Zn₇S₄Se₃ in #160, R3m configuration, 29% heteroatomic pairs / DFT-PBEsol (remark: doubtful) / lattice parameter c 66.39 angstrom
SrNiSnH in #129, +2.4% (100) biaxial strain / DFT (LDA) / lattice parameter c 8.100 angstrom / calculated density 5.902 g/cm³ / average nearest-neighbor distance ⟨d_NN⟩ 2.463 angstrom / shortest Ni nearest-neighbour distance 2.469 angstrom / longest Ni bond length in the first coordination shell 2.488 angstrom / perpendicular strain ε_⊥ along the (100) normal -1.360 %
Sc4InN5 in R-3m, +0.5% uniaxial strain along [11-20] / DFT (LDA) / lattice parameter c 38.48 angstrom / calculated density 5.395 g/cm³ / average nearest-neighbor distance ⟨d_NN⟩ 2.224 angstrom / shortest Sc nearest-neighbour distance 2.204 angstrom / longest Sc bond length in the first coordination shell 2.240 angstrom / average transverse strain -0.104 %
CaCd2 in Imma / DFT-PBEsol (remark: doubtful) / lattice parameter c 8.356 angstrom
Ga₅BAs₆ in #156, +3% (101̄0) biaxial strain / DFT-PBEsol / lattice parameter c 19.88 angstrom / calculated density 5.005 g/cm³ / average nearest-neighbor distance ⟨d_NN⟩ 2.373 angstrom / shortest B nearest-neighbour distance 2.094 angstrom / longest B bond length in the first coordination shell 2.094 angstrom / perpendicular strain ε_⊥ along the (101̄0) normal -1.834 %
8H-ZnS in #186, -1% (101̄0) biaxial strain / DFT-PBEsol / lattice parameter c 24.53 angstrom / calculated density 4.254 g/cm³ / average nearest-neighbor distance ⟨d_NN⟩ 2.309 angstrom / shortest S nearest-neighbour distance 2.308 angstrom / longest S bond length in the first coordination shell 2.317 angstrom / perpendicular strain ε_⊥ along the (101̄0) normal 0.887 % [expt.: unstrained ZnS (8H, P63mc): a = 3.82, c = 24.96 Å; unstrained ZnS (phase not stated): density = 4.09 g/cm³ (Irtran 2)]
SrCaMn₂Bi₄ in #99, uniaxial strain ∥ [100]: -1.2% / DFT-PBE (remark: not the ground state) / lattice parameter c 11.01 angstrom / calculated density 7.736 g/cm³ / average nearest-neighbor distance ⟨d_NN⟩ 3.084 angstrom / shortest Mn nearest-neighbour distance 2.832 angstrom / longest Mn bond length in the first coordination shell 2.846 angstrom / average transverse strain 0.421 %
BVO₄ in #82 / DFT-r2SCAN / lattice parameter c 7.242 angstrom / calculated density 2.465 g/cm³ / average nearest-neighbor distance ⟨d_NN⟩ 1.503 angstrom / shortest V nearest-neighbour distance 1.707 angstrom / longest V bond length in the first coordination shell 1.707 angstrom
RhCo2Pt3 in P4/mmm, -0.5% uniaxial strain along [100] / DFT-PBE / lattice parameter c 11.41 angstrom / calculated density 16.01 g/cm³ / average nearest-neighbor distance ⟨d_NN⟩ 2.657 angstrom / shortest Pt nearest-neighbour distance 2.643 angstrom / longest Pt bond length in the first coordination shell 2.783 angstrom / average transverse strain 0.141 %
FeCoB₂ in #119, uniaxial strain ∥ [100]: -0.5% / DFT-PBEsol / lattice parameter c 14.59 angstrom / calculated density 7.360 g/cm³ / average nearest-neighbor distance ⟨d_NN⟩ 1.941 angstrom / shortest B nearest-neighbour distance 1.793 angstrom / longest B bond length in the first coordination shell 1.799 angstrom / average transverse strain 0.158 %
Cu₆S₄SeTe in #156 / DFT-PBEsol (remark: doubtful) / lattice parameter c 18.84 angstrom
S in #55, uniaxial strain ∥ [001]: +2% / PBE+D3(BJ) / lattice parameter c 2.576 angstrom / calculated density 2.542 g/cm³ / average nearest-neighbor distance ⟨d_NN⟩ 2.012 angstrom / shortest S nearest-neighbour distance 2.012 angstrom / longest S bond length in the first coordination shell 2.012 angstrom / average transverse strain -0.218 % [expt.: unstrained S (S8 molecular solid, Fddd): density = 2.07 g/cm³ (298 K)]
Ni₃SeO₆ in #146, +0.5% (101̄0) biaxial strain / DFT-PBEsol (remark: not the ground state) / lattice parameter c 13.49 angstrom / calculated density 6.051 g/cm³ / average nearest-neighbor distance ⟨d_NN⟩ 1.911 angstrom / shortest Se nearest-neighbour distance 1.843 angstrom / longest Se bond length in the first coordination shell 1.938 angstrom / perpendicular strain ε_⊥ along the (101̄0) normal -0.435 %
Li₂GeTeO₆ in #146, -1% (112̄0) biaxial strain / DFT-PBE / lattice parameter c 13.11 angstrom / calculated density 5.337 g/cm³ / average nearest-neighbor distance ⟨d_NN⟩ 1.918 angstrom / shortest Ge nearest-neighbour distance 1.879 angstrom / longest Ge bond length in the first coordination shell 1.977 angstrom / perpendicular strain ε_⊥ along the (112̄0) normal 0.548 % [expt.: unstrained Li2GeTeO6 (R3): a = 4.996, c = 14.335 Å (single crystal, 273 K, single-crystal X-ray diffraction)]
Ti2AlN in P63/mmc, +0.5% biaxial strain in the (10-10) plane / DFT-PBEsol / lattice parameter c 13.60 angstrom / calculated density 4.377 g/cm³ / average nearest-neighbor distance ⟨d_NN⟩ 2.252 angstrom / shortest N nearest-neighbour distance 2.061 angstrom / longest N bond length in the first coordination shell 2.067 angstrom / perpendicular strain ε_⊥ along the (101̄0) normal -0.250 % [expt.: unstrained Ti2AlN (P63/mmc): a = 2.999, c = 13.65 Å, density = 4.31 g/cm³ (ceramic)]
Na₅Cl₄Br in #166, +1.2% (112̄0) biaxial strain / DFT-PBEsol / lattice parameter c 49.76 angstrom / calculated density 2.408 g/cm³ / average nearest-neighbor distance ⟨d_NN⟩ 2.833 angstrom / shortest Br nearest-neighbour distance 2.929 angstrom / longest Br bond length in the first coordination shell 2.950 angstrom / perpendicular strain ε_⊥ along the (112̄0) normal -0.847 %
LiAg3Cl2Br2 in P4mm, +1% uniaxial strain along [100] / DFT-PBE / lattice parameter c 11.31 angstrom / calculated density 5.069 g/cm³ / average nearest-neighbor distance ⟨d_NN⟩ 2.693 angstrom / shortest Cl nearest-neighbour distance 2.454 angstrom / longest Cl bond length in the first coordination shell 2.854 angstrom / average transverse strain -0.417 %
rosiaite-type PbSb₂O₆, +1.6% (101̄0) biaxial strain / DFT-r2SCAN / lattice parameter c 5.495 angstrom / calculated density 6.716 g/cm³ / average nearest-neighbor distance ⟨d_NN⟩ 2.064 angstrom / shortest Pb nearest-neighbour distance 2.591 angstrom / longest Pb bond length in the first coordination shell 2.626 angstrom / perpendicular strain ε_⊥ along the (101̄0) normal -1.151 % [expt.: unstrained PbSb2O6 (PbSb2O6 type, P-31m): a = 5.3, c = 5.37 Å]
BaSrHf₂O₆ in #123, +1% (100) biaxial strain / DFT-PBEsol / lattice parameter c 8.332 angstrom / calculated density 7.897 g/cm³ / average nearest-neighbor distance ⟨d_NN⟩ 2.235 angstrom / shortest Hf nearest-neighbour distance 2.054 angstrom / longest Hf bond length in the first coordination shell 2.112 angstrom / perpendicular strain ε_⊥ along the (100) normal -0.439 %
Hf₂Ti₃N₅ in #139, uniaxial strain ∥ [100]: +0.75% / DFT-PBEsol / lattice parameter c 21.62 angstrom / calculated density 9.218 g/cm³ / average nearest-neighbor distance ⟨d_NN⟩ 2.099 angstrom / shortest Ti nearest-neighbour distance 2.034 angstrom / longest Ti bond length in the first coordination shell 2.241 angstrom / average transverse strain -0.187 %
Ag2CoGeO4 in P-3m1, +2% biaxial strain in the (10-10) plane / PBE+D3(BJ) / lattice parameter c 14.84 angstrom / calculated density 6.438 g/cm³ / average nearest-neighbor distance ⟨d_NN⟩ 2.009 angstrom / shortest Co nearest-neighbour distance 1.896 angstrom / longest Co bond length in the first coordination shell 1.915 angstrom / perpendicular strain ε_⊥ along the (101̄0) normal -0.754 %
Hf2Ge in I4/mcm, -1.5% biaxial strain in the (100) plane / DFT-r2SCAN / lattice parameter c 5.190 angstrom / calculated density 12.72 g/cm³ / average nearest-neighbor distance ⟨d_NN⟩ 2.729 angstrom / shortest Ge nearest-neighbour distance 2.595 angstrom / longest Ge bond length in the first coordination shell 2.815 angstrom / perpendicular strain ε_⊥ along the (100) normal 0.903 % [expt.: unstrained Hf2Ge (CuAl2 type, I4/mcm): a = 6.574, c = 5.361 Å]
AlBN₂ in #187 / rVV10 (remark: doubtful) / lattice parameter c 7.034 angstrom
tetragonal PbTiO₃ in #99, +2.4% (100) biaxial strain / DFT-PBE / lattice parameter c 4.866 angstrom / calculated density 6.977 g/cm³ / average nearest-neighbor distance ⟨d_NN⟩ 1.990 angstrom / shortest Pb nearest-neighbour distance 2.473 angstrom / longest Pb bond length in the first coordination shell 2.492 angstrom / perpendicular strain ε_⊥ along the (100) normal -1.673 % [expt.: unstrained PbTiO3 (tetragonal, P4mm): density = 7.999 g/cm³ (single crystal); unstrained PbTiO3 (P4mm): a = 3.904, c = 4.157 Å (295 K, experimental ambient value quoted from Joseph et al.)]
SiGe in #166, uniaxial strain ∥ [112̄0]: +2% / DFT-PBEsol / lattice parameter c 19.20 angstrom / calculated density 3.854 g/cm³ / average nearest-neighbor distance ⟨d_NN⟩ 2.398 angstrom / shortest Ge nearest-neighbour distance 2.409 angstrom / longest Ge bond length in the first coordination shell 2.443 angstrom / average transverse strain -0.424 %
Si2CGe in P-4m2, -2% uniaxial strain along [100] / DFT-PBE / lattice parameter c 5.147 angstrom / calculated density 3.833 g/cm³ / average nearest-neighbor distance ⟨d_NN⟩ 2.070 angstrom / shortest Si nearest-neighbour distance 1.975 angstrom / longest Si bond length in the first coordination shell 2.006 angstrom / average transverse strain 0.892 %
Li₂MnFeO₄ in #3, uniaxial strain ∥ [010]: -0.75% / DFT-PBEsol (remark: doubtful) / lattice parameter c 4.119 angstrom / longest Fe bond length in the first coordination shell 2.109 angstrom
In3P2As in I-4m2, -0.8% biaxial strain in the (100) plane / DFT-r2SCAN / lattice parameter c 17.76 angstrom / calculated density 5.053 g/cm³ / average nearest-neighbor distance ⟨d_NN⟩ 2.566 angstrom / shortest As nearest-neighbour distance 2.612 angstrom / longest As bond length in the first coordination shell 2.619 angstrom / perpendicular strain ε_⊥ along the (100) normal 0.565 %
Pb₃Ti₂SnO₉ in #99, +1% (100) biaxial strain / DFT-PBEsol / lattice parameter c 12.55 angstrom / calculated density 8.323 g/cm³ / average nearest-neighbor distance ⟨d_NN⟩ 2.047 angstrom / shortest Pb nearest-neighbour distance 2.505 angstrom / longest Pb bond length in the first coordination shell 3.159 angstrom / perpendicular strain ε_⊥ along the (100) normal -0.801 %
wurtzite BN, +1.6% (101̄0) biaxial strain / DFT-PBEsol / lattice parameter c 4.273 angstrom / calculated density 3.403 g/cm³ / average nearest-neighbor distance ⟨d_NN⟩ 1.561 angstrom / shortest B nearest-neighbour distance 1.561 angstrom / longest B bond length in the first coordination shell 1.601 angstrom / perpendicular strain ε_⊥ along the (101̄0) normal -0.330 % [expt.: unstrained BN (w-BN, P63mc): a = 2.55, c = 4.213 Å (298 K, X-ray structural analysis); unstrained BN (wurtzite, P63mc): density = 3.48 g/cm³ (300 K)]
LaNi₂Si₂ in #139, at p = 3 GPa / DFT-PBE (remark: doubtful) / lattice parameter c 9.591 angstrom [expt.: LaNi2Si2 (I4/mmm) at ambient pressure: a = 4.112, c = 9.712 Å (polycrystal, Guinier powder X-ray diffraction)]
ThGeO4 in I41/amd, -1% uniaxial strain along [100] / DFT-r2SCAN / lattice parameter c 6.577 angstrom / calculated density 7.132 g/cm³ / average nearest-neighbor distance ⟨d_NN⟩ 1.852 angstrom / shortest O nearest-neighbour distance 1.755 angstrom / longest O bond length in the first coordination shell 1.755 angstrom / average transverse strain 0.206 % [expt.: unstrained ThGeO4 (zircon (β), I41/amd): density = 7.16 g/cm³ (X-ray density); unstrained ThGeO4 (zircon type, I41/amd): a = 7.23, c = 6.539 Å (X-ray diffraction)]